r2SCAN run on tetragonal PtPd2In [P4/mmm, #123] finished: volume = 16.0 Å³ per atom
CHGNet 0.3.0 (machine-learned potential) run on tetragonal BaNi2P2 [I4/mmm, #139] finished: volume = 18.5 Å³ per atom
r2SCAN run on monoclinic Sc2InY2N5 [C2/m, #12] finished: volume = 13.0 Å³ per atom
PET-OMat-S (machine-learned potential) run on rhombohedral AgAs3 [R-3m, #166] finished: volume = 20.2 Å³ per atom
HSEsol run on tetragonal NbPt4 [I4/m, #87] finished: volume = 15.1 Å³ per atom
r2SCAN+D3(BJ)-ATM run on orthorhombic Ti2BN [Cmcm, #63] finished: volume = 10.0 Å³ per atom
HSE06 run on B8 barium oxide finished: volume = 20.4 Å³ per atom
PBEsol run on tetragonal TiMo5Ge2 [P-4m2, #115] finished: volume = 14.8 Å³ per atom
vdW-DF-C09 run on tetragonal ordered ZnSe0.5S0.5 [P-4m2, #115], 3/3 SL finished: volume = 21.5 Å³ per atom
r2SCAN run on monoclinic aluminum niobate (AlNbO4) [P2/c, #13] finished: volume = 10.0 Å³ per atom
r2SCAN+rVV10 run on rhombohedral BaSrCuGa [R3m, #160] finished: volume = 35.1 Å³ per atom
HSE06 run on L12 PdCu3 [Pm-3m], at 3 GPa finished: volume = 12.5 Å³ per atom [experimental value: PdCu3 (Pm-3m) at ambient pressure: volume 12.56 Å³/atom (diffraction)]
PBEsol run on BeCd4Te5 [I-4], at 2 GPa finished: volume = 30.0 Å³ per atom
PET-MAD-S 1.6 (machine-learned potential) run on tetragonal La4Ru4Si3Ge [I4mm, #107], at a pressure of 0.5 GPa finished: volume = 21.5 Å³ per atom
HSE06 run on tetragonal Li2SrGeS4 [I-42m, #121] finished: volume = 21.0 Å³ per atom [experimental value: volume 20.73 Å³/atom (293 K, diffraction)]
PBEsol run on Ta3Cu2 [I4/mmm] finished: volume = 15.3 Å³ per atom
vdW-DF-cx run on orthorhombic Ta3Pd [Cmmm, #65] finished: volume = 16.9 Å³ per atom
HSE06 run on hexagonal SrPdP [P-6m2, #187] finished: volume = 22.0 Å³ per atom
HSE06 run on beta-tungsten monoboride [Cmcm, #63], under uniaxial strain of -2.4% in the [010] direction finished: volume = 10.2 Å³ per atom [experimental value: unstrained WB (I41/amd): volume 10.27 Å³/atom (diffraction)]
SevenNet-l3i5 (machine-learned potential) run on orthorhombic HZnOF [Pnma, #62] finished: volume = 9.9 Å³ per atom [experimental value: volume 9.38 Å³/atom (diffraction)]
PET-OMAD-S (machine-learned potential) run on orthorhombic Pd3Ag [Pmm2, #25] finished: volume = 15.0 Å³ per atom
PBEsol run on RbGaF3 [P-1] finished: volume = 19.0 Å³ per atom
r2SCAN+D3(BJ) run on rhombohedral GeBiTe3 [R-3, #148], under uniaxial strain of +1.5% in the [1-100] direction finished: volume = 34.1 Å³ per atom
PBEsol run on WAlO4 [C2/m], -1% biaxial strain in the (010) plane finished: volume = 9.8 Å³ per atom [experimental value: unstrained WAlO4 (C2/m): volume 9.78 Å³/atom (diffraction)]